Computed values

| Crystal | Space group | System | Theory | Calculated electronic band gap [eV] | experiment |
|---|---|---|---|---|---|
| ordered Mg₀.₇₅Zn₀.₂₅O | Pm3̄m | +2% (001) biaxial strain, out-of-plane dimension fixed | HSE06@PBE | 3.68 | - |
| Al₂O₂Te | I4/mmm | - | revTPSS | 0.00 | - |
| SnGeSe2 | Pmc21 | +1% biaxial strain in the (001) plane, other dimensions held | rSCAN | 0.97 | - |
| Ni₂Pd₃CoFe₂ | Pmmm | biaxial ε∥ = +3%, (100) plane | DFT (LDA) | 0.00 | - |
| cubic perovskite MgCsF₃ | - | -1.5% uniaxial strain parallel to [111] | HSEsol | 8.93 | - |
| HBr phase III | - | - | HSE06@PBE | 5.86 | - |
| BaLiH₃ | Pm3̄m | - | DFT (LDA) | 2.01 | - |
| Sn₂Ni₂Cu₃Ag | Pmm2 | - | DFT (r2SCAN) | 0.00 | - |
| Na₃H₆NbO₇ | R3 | - | PBE0 | 6.82 | - |
| ordered Al₁.₅Ga₀.₅O₃ | Cm | biaxial ε∥ = -4.5%, (010) plane | HSE06@PBE | 6.24 | Al1.5Ga0.5O3 (alloy, R-3c): band gap = 7.88 eV (film, XPS energy-loss onset) |
| Ge₂Si | Pmn2₁ | -3% uniaxial strain parallel to [001] | DFT (LDA) | 0.00 | - |
| Li3As | P63/mmc | on the lattice of Li3Sb | HSE06@PBE | 1.47 | - |
| ordered Mg₀.₅Zn₀.₅O | R3̄m | +1.2% uniaxial strain parallel to [0001] | GW (G₀W₀@PBE) | 4.10 | Mg0.5Zn0.5O (alloy): band gap = 4.5 eV (film) |
| Ge9Si | R3m | - | DFT-PBE | 0.18 | - |
| PbTiBa₂O₆ | Amm2 | biaxial ε∥ = -1.5%, (001) plane | DFT (r2SCAN) | 1.20 | - |
| tetragonal perovskite TiBaO₃ | - | - | DFT-PBEsol | 1.84 | band gap = 3.2 eV |
| TiZrPb₂O₆ | P4mm | - | GW (G₀W₀@PBEsol) | 3.67 | - |
| NaCa4AsO3 | P-6m2 | - | DFT (r2SCAN) | 1.25 | - |
| ordered Al₀.₅In₀.₅N | P3m1 | - | HSEsol | 1.93 | Al0.5In0.5N (alloy, wurtzite, P63mc): optical gap = 2.56 eV (film, sputtered on sapphire, degenerate n-type 10^20-10^21 cm-3, Burstein-Moss shifted) |
| 2H-Si | - | - | hybrid DFT (HSE06) | 1.00 | band gap = 1.2 eV (4-layer polytype, optical transmission) |
| ordered MoS₀.₅Se₁.₅ | - | atomically thin sheet, biaxially strained in plane by -1.5% | PBE0@PBE | 2.84 | - |
| MoSeTe | P6̄m2 | +2% (0001) biaxial strain, out-of-plane dimension fixed | PBE0@PBE | 1.50 | - |
| Sn3S2Se | P-3m1 | on the lattice of Pb3S2Se | DFT (r2SCAN) | 0.00 | - |
| AuP2SbSe6 | C2 | - | PBE+D3(BJ) | 0.81 | - |
| ordered Ge₀.₂₅Si₀.₇₅O₂ | Cmmm | biaxial ε∥ = +1%, (001) plane | HSE06@PBE | 5.80 | - |
| β-BiI | - | +1% uniaxial strain parallel to [100] | GLLB-SC | 1.09 | BiI (C2/m): band gap = 0.12 eV (at 316 K, by angle-resolved photoemission, on a single crystal) |
| SiZrCrN₃ | P3m1 | - | hybrid DFT (HSE06) | 0.00 | - |
| Ti₂PbSrO₆ | P4/mmm | biaxial ε∥ = +1%, (001) plane | r2SCAN+rVV10 | 2.27 | Pb0.5Sr0.5TiO3 (alloy): optical gap = 3.55 eV (film) |
| rhombohedral perovskite AlLaO₃ | - | - | r2SCAN0 | 6.67 | band gap = 5.6 eV (perovskite) |
| Zn₆S₅Se | P4̄m2 | - | HSE06@PBE | 3.09 | - |
| HgMg₂S₂Se | P3m1 | using the Cd₂HgS₂Se cell parameters | HSE03 | 1.27 | - |
| Al₂Sc₃InN₆ | Cm | - | DFT (LDA) | 1.78 | - |